DFT-r2SCAN predicts that Ag2Cu4Pt in Imm2 has a ρ of 11.44 g/cm3, an avg. NN distance rNN of 2.578 Å, a lattice parameter a of 2.762 Å, a cell parameter along the b axis of 3.602 Å and a mean Pt-site bond distance (CN = 12) of 2.733 Å.
DFT-PBEsol gives AgMnZnAsTe4 in I-4 (on the lattice of AgLiMnAsTe4) a calculated energy band gap of 0.17 eV.
WC gives ordered MgS0.25Te0.75 in P3m1 (remark: doubtful: it includes the strain energy of another functional's geometry) a heat of formation of -0.95 eV atom⁻¹.
PBEsol+DMFT predicts that Fe6NiGe in P4/mmm has a largest local d moment surviving at long times in the paramagnet of 2.087 μ_B and a maximum short-time (τ = 0) d-shell moment of 2.455 μ_B.
HSE06+BSE gives NaGdO2 in R-3m (remark: doubtful) a binding energy Eb of the lowest-energy direct exciton of 0.779 eV, a first bright exciton energy EX of 4.860 eV and a 589 nm refractive index with excitonic contributions included of 1.926.
DFT-r2SCAN gives V8Ta in I4/mmm a volume per atom of 13.9 Å3/atom.
DFT-PBEsol predicts that MoCu5 in Cmmm (on the lattice of MoNi5) has a near-Fermi-level density of states (DOS, window half-width ≈ 0.2 eV) of 0.930 states/eV per atom.
r²SCAN+D3(BJ) predicts that C12H8AgN5O3 in C2 has a volume per atom of 10.7 Å3/atom. Experiment gives C12H8AgN5O3 (C2) a volume of 11.46 Å³/atom (293 K, diffraction).
SOGGA11-X predicts that TiPdPb in F-43m has a volume per atom of 20.4 Å3/atom.
HISS gives BaNiC2O6 in R-3m (remark: not the ground state) a calculated energy band gap of 5.95 eV.
MACE-MPA-0 (machine-learned potential) predicts that RhIrNi2Al4 in Pmm2 has a heat of formation of -0.83 eV atom⁻¹.
vdW-DF2 gives niobium hemicarbide in P-3m1 (+2% biaxial strain in the (11-20) plane) a volume per atom of 15.3 Å3/atom.